Calculated properties

Compound  Symmetry  Case  Method  Computed band gap [eV]  observed
hcp elemental iron  -  -  r2SCAN meta-GGA  0.00  Fe (Im-3m): band gap 0 eV (a metal, no gap)
monoclinic ordered Sn₀.₅Si₀.₅O₂  #7  (010) surface plane, 16.0 Å slab  HSE06@PBE  4.49  -
θ-TaN  P-6m2  (11-20) surface, 10.2 Å film  r2SCAN meta-GGA  0.00  bulk TaN (ε, hexagonal, P-62m): band gap 0 eV (a metal, no gap)
zinc-blende boron monophosphide  -  (110) surface plane, 14.4 Å slab  PBE+D3(BJ)  0.35  bulk BP (F-43m): band gap 2.0 eV (300 K)
monoclinic Zr₃TaSe₈  #10  -  PBE+D3(BJ)  0.00  -
monoclinic Ni₃Cu  #12  -  DFT-LDA  0.00  -
monoclinic SnGeSi  #12  (100) surface plane, H-terminated 6.2 Å slab  GGA-PBE  0.97  -
TiO2  Pnma  (001) surface, 18.1 Å film  B3LYP  4.26  bulk TiO2 (anatase, I41/amd): band gap 3.27 eV (powder, UV-Vis diffuse reflectance)
trigonal ordered In₀.₅Ga₀.₅P  #156  (11-20) surface plane, 8.1 Å slab  GLLB-SC  2.86  bulk In0.5Ga0.5P (alloy): band gap 1.99 eV (13 K, direct)
monoclinic TiGeAs₂O  #4  -  HSEsol  0.80  -
orthorhombic YIrC₂  #38  -  optB88-vdW  0.00  -
tetragonal WPt  #123  (110) surface plane, 11.6 Å slab  optB88-vdW  0.00  -
monoclinic Hf₂ZrS₆  #12  2D sheet, 2 ML  HSE06@PBE  2.00  -
delafossite silver indium oxide  #166  (11-20) surface plane, 4.9 Å slab  GGA-PBEsol  0.66  bulk AgInO2 (3-layer polytype, R-3m): band gap 2.1 eV (powder, diffuse reflectance)
tetragonal SiHfO₄  #125  (100) surface plane, 5.0 Å slab  HSE06@PBE  6.34  bulk SiHfO4 (amorphous): band gap 6.0 eV
6H-PbI2  P3m1  sheet, 1 layer  GLLB-SC  4.30  PbI2 (R-3m): band gap 2.98 eV (film, 1 layer, scanning tunnelling spectroscopy)
lead monoselenide (PbSe)  -  (110) surface slab, ≈13 Å thick, Pb → Sn substitution at the outermost Pb sites  HSE06@PBE  1.28  -
hexagonal TaNb₂N₃  #187  (11-20) surface plane, 8.8 Å slab  r2SCAN meta-GGA  0.00  -
2H epsilon-gallium monoselenide  -  -  PBEsol+D3(BJ)  0.58  band gap 1.96 eV (2H epsilon layered hexagonal, 300 K, photoconductivity spectroscopy)
monoclinic Ge₂Sb₂Se₅  #8  -  GGA-PBE  0.00  -
In2PAs  P-4m2  -  HSEsol  0.52  -
HfPtS4  -  sheet  GGA-PBE  0.95  -
rhombohedral PdAu  #166  (10-10) surface plane, 6.5 Å slab  revPBE  0.00  -
rhombohedral sodium metaniobate (NaNbO₃)  #160  -  GGA-PBEsol  2.25  NaNbO3 (Pbcm): band gap 3.48 eV
WTiSi4  P-1  -  rVV10  0.00  -
monoclinic ordered BiSbSe₁.₅Te₁.₅  #8  2D sheet, 2 ML  HSE06@PBE  0.73  -
hexagonal TaWN₂  #187  -  vdW-DF-cx  0.00  -
manganese monophosphide (MnP)  -  (100) surface slab, thickness ≈ 8 Å  HSE06 hybrid DFT  0.00  -
In3Al2GaN6  P31m  -  HSEsol  1.86  -
alpha-cristobalite gallium(III) phosphate  -  (110) surface plane, 14.5 Å slab  HSE06@PBE  6.21  bulk GaPO4 (P3121): band gap 7.1 eV
rhombohedral WSSe  #160  -  HSE06@PBE  1.26  WSSe (R3m): optical gap 1.84 eV (film, 1 layer, photoluminescence band centre)
tetragonal Pb₄SnS₄Se  #107  (100) surface plane, 6.4 Å slab  HSEsol  0.83  -